## P₂O₂F₄ (P1̄, triclinic)
r²SCAN+D4 results
V/N: 14.5 Å³/atom

## Na4SiO4 (Fddd)
r2SCAN meta-GGA results
V/N: 13.0 Å³/atom
measured: Na4SiO4 (P-1): volume = 12.71 Å³/atom (diffraction)

## LaPt₂Tl (P6₃/mmc, hexagonal)
r2SCAN meta-GGA results
V/N: 22.5 Å³/atom

## HfZr₂I₆ (C2/m, monoclinic)
r²SCAN+rVV10 results
V/N: 31.9 Å³/atom

## AgBI₄ (P4̄2c, tetragonal)
r²SCAN+rVV10 results
V/N: 36.2 Å³/atom

## NaMg2B2 (P63/mmc)
r2SCAN meta-GGA results
V/N: 15.8 Å³/atom

## KPd2P2 (I4/mmm)
r2SCAN meta-GGA results
V/N: 17.5 Å³/atom

## YTi3N5 (Cm)
r2SCAN meta-GGA results
V/N: 12.6 Å³/atom

## Zn4FeScO7 (P3m1)
r²SCAN+U results
V/N: 11.7 Å³/atom

## Na₂HoScO₄ (R3̄m, rhombohedral)
optB86b-vdW results
V/N: 12.7 Å³/atom

## LuSc2Hf6 (C2/m)
r2SCAN meta-GGA results
V/N: 23.2 Å³/atom

## PdPt2Cl6 (C2/m)
r²SCAN+rVV10 results
V/N: 22.3 Å³/atom

## Ca₂BeP₂ (Pbcm, orthorhombic)
r²SCAN+rVV10 results
V/N: 20.6 Å³/atom

## Na₂CdGeO₄ (Pc, monoclinic)
r2SCAN meta-GGA results
V/N: 14.6 Å³/atom

## Li4VO2F3 (P63/mmc)
r²SCAN+rVV10 results
V/N: 7.8 Å³/atom

## Ag₂Nb₄O₁₁ (C2/m, monoclinic)
r2SCAN meta-GGA results
V/N: 13.2 Å³/atom
measured: Ag2Nb4O11 (Cc): volume = 12.12 Å³/atom (diffraction)